First-principles data

| compound | space group | case | observed | functional | remark | calculated E_g (direct) [eV] |
|---|---|---|---|---|---|---|
| SnMgSrSe4 | Fdd2, orthorhombic | at the r2SCAN+rVV10 geometry | - | PBE0 | - | 3.51 |
| ZnAs2 | P21/c | on the r2SCAN structure | band gap 0.98 eV (300 K, exciton line in transmission plus binding energy) | G₀W₀@r²SCAN | - | 1.08 |
| CuHgSe2O6 | P21/c, monoclinic | - | - | B3LYP | it relaxed far from the starting structure | 3.86 |
| galena (PbS) | Fm-3m, cubic | at the r2SCAN+rVV10 geometry | smallest direct gap 0.41 eV (rocksalt, 300 K, direct) | GLLB-SC | - | 1.05 |
| CdLi2GeS4 | Pmn21, orthorhombic | geometry: r2SCAN | optical gap 3.1 eV (diffuse-reflectance spectroscopy) | G₀W₀@r²SCAN | - | 4.13 |
| rhombohedral SbI3 | R-3, rhombohedral | - | band gap 2.3 eV | vdW-DF-cx | - | 1.99 |
| Tl2TeI6 | P21/c, monoclinic | - | optical gap 1.47 eV (optical) | HSE06 hybrid DFT | - | 2.48 |
| Zn2P2S6 | C2/m | - | - | r²SCANh | - | 3.59 |
| ZnNa2Ge2S6 | Cc, monoclinic | geometry: r2SCAN | band gap 3.25 eV | mTASK | - | 3.75 |
| zinc-blende GaP | F-43m | on the r2SCAN structure | smallest direct gap 2.78 eV (298 K, at zone centre) | QSGW with the vertex | - | 2.90 |
| Ruddlesden-Popper TiSr2O4 | I4/mmm, tetragonal | geometry: r2SCAN | - | CAM-B3LYP | - | 6.74 |
| AuI | P42/ncm, tetragonal | - | - | HSE06, corrected for spin-orbit coupling | - | 3.36 |